Compound & Symmetry & Case & Method & Remark & Volume [Å³/atom] & lab value \\
\hline
Tl2CdSiS4 & No. 121 & - & PBEsol & - & 23.6 & - \\
CaCuO2 & No. 65 & - & r²SCAN & - & 11.7 & - \\
FeAu4PdSb & No. 123 & - & r²SCAN & not the ground state & 18.7 & - \\
SbSe2 & No. 12 & -1% biaxial strain in the (001) plane & r2SCAN+D3(BJ) & - & 27.2 & - \\
Ga2SbPAs2 & No. 156 & - & MACE-MPA-0 (machine-learned potential) & - & 26.4 & - \\
vanadium & No. 229 & -2% biaxial strain in the (111) plane & TM & - & 13.2 & unstrained V (Im-3m): volume 13.85 Å³/atom (diffraction) \\
CaZn & No. 63 & - & PET-OMat-S (machine-learned potential) & - & 26.6 & - \\
MgZrPd2 & No. 225 & - & PBEsol & - & 17.0 & - \\
triclinic niobium trisulfide & - & -1.6% biaxial strain in the (001) plane & r2SCAN+D3(BJ) & - & 18.6 & - \\
CuIn3 & No. 221 & - & PET-OMat-S (machine-learned potential) & - & 22.4 & - \\
Mg3HgN2O & No. 123 & - & PBE0 & - & 11.8 & - \\
TiRuAl2 & No. 216 & +1.5% biaxial strain in the (111) plane & MACE-MPA-0 (machine-learned potential) & - & 15.0 & - \\
rocksalt indium phosphide & - & +2.4% uniaxial strain along [110] & r²SCAN & - & 21.0 & unstrained InP (F-43m): volume 25.27 Å³/atom (diffraction) \\
Pd8Ni3Pt & No. 1 & +0.8% uniaxial strain along [100] & EAM (force field) & - & 14.0 & - \\
ZrPtSi & No. 62 & -1% uniaxial strain along [001] & r²SCAN & - & 16.3 & unstrained ZrPtSi (Pnma): volume 16.17 Å³/atom (295 K, diffraction) \\
RaCr2Bi2 & No. 139 & +2% biaxial strain in the (110) plane & r²SCAN & - & 30.9 & - \\